We ran DFT (r2SCAN) on MnCd2Te3 (Imm2) and found that its shear modulus μ is 14 GPa and its elastic modulus is 37 GPa. We ran DFT (r2SCAN) on pyrochlore Y2Ge2O7 (Fd-3m) and found that its electronic dielectric constant is 4.08, its lowest zone-centre optical mode frequency is 84 cm^-1 and its frequency of the highest optical mode at the Γ point (LO–TO splitting included) is 753 cm^-1. We ran DFT (r2SCAN) on Sr2Au6Ge3 (R-3c) and found that its r2SCAN resistivity of a square wire of width 8 nm at 300 K is 101.6 μΩ·cm. When CdMgGe2As4 (I-4) is calculated with Meep, on r2SCAN with the gap of HSE06, the dense L/S contrast of the mask is 93.2 % and the mask-induced best-focus difference between two pitches is 8.7 nm. When zinc blende ZnPo is calculated with hybrid DFT (HSE06), the calculated direct band gap is 0.54 eV. When BeLiP (P4/nmm) is calculated with hybrid DFT (HSE06), the lattice thermal conductivity along the a axis at 300 K from the Boltzmann transport equation with HSE06 is 11.30 W/mK, the HSE06 phonon thermal conductivity in the b direction at 300 K from Boltzmann transport theory is 11.30 W/mK, the κL along c at 300 K (HSE06, phonon BTE) is 5.29 W/mK, the phonon mean free path at 50% cumulative lattice thermal conductivity at 300 K (BTE, HSE06) is 14.0 nm, the orientation-averaged phonon thermal conductivity at 300 K excluding phonon-isotope scattering (BTE with the HSE06 hybrid functional) is 9.41 W/mK and the proportion of heat-carrying phonon scattering due to 4-phonon interactions at 300 K (Peierls-Boltzmann equation, HSE06 hybrid functional) is 13.7 %. When MoLuO4 (C2/c) is calculated with r2SCANh, the calculated direct band gap is 1.19 eV, the calculated band gap with SOC is 1.13 eV, the mass density is 7.94 g/cc and the decomposition energy (negative if stable) is -10 meV/atom. We ran DFT (r2SCAN) on LaTeI (Pmmn) and found that its mass density is 4.79 g/cc, its decomposition energy (negative if stable) is 37 meV/atom and its cohesive energy (E_coh) is 4.29 eV/atom. We ran DFT (r2SCAN) on CuAu-ordered InGaSb2 (P-4m2) and found that its incompressibility is 48 GPa. When GaTi4C2 (P63/mmc) is calculated with r2SCAN+rVV10, the mass density is 5.08 g/cc, the decomposition energy (negative if stable) is 46 meV/atom, the cohesive energy (E_coh) is 6.26 eV/atom and the total density of states (TDOS) at EF is 0.36 per eV per atom. We ran hybrid DFT (HSE06) on K2ThTe3 (C2/m) and found that its net spin moment is 0.0 μB per atom. We ran hybrid DFT (HSE06) on perovskite SnBaO3 (temperature: 300) and found that its HSE06 BTE lattice thermal conductivity κL in the best-conducting direction at 300 K is 7.95 W/mK, its orientation-averaged phonon thermal conductivity at 300 K excluding phonon-isotope scattering (BTE with the HSE06 hybrid functional) is 8.03 W/mK, its proportion of heat-carrying phonon scattering due to 4-phonon interactions at 300 K (Peierls-Boltzmann equation, HSE06 hybrid functional) is 13.9 %, its phonon mean free path at 50% cumulative lattice thermal conductivity at 300 K (BTE, HSE06) is 12.6 nm, its lattice thermal conductivity along the a axis at 300 K from the Boltzmann transport equation with HSE06 is 7.95 W/mK and its HSE06 phonon thermal conductivity in the b direction at 300 K from Boltzmann transport theory is 7.95 W/mK. When it is measured, the thermal conductivity is 9.7 W/(m K) (polycrystal, 95% dense, 295 K, from thermal diffusivity and heat capacity).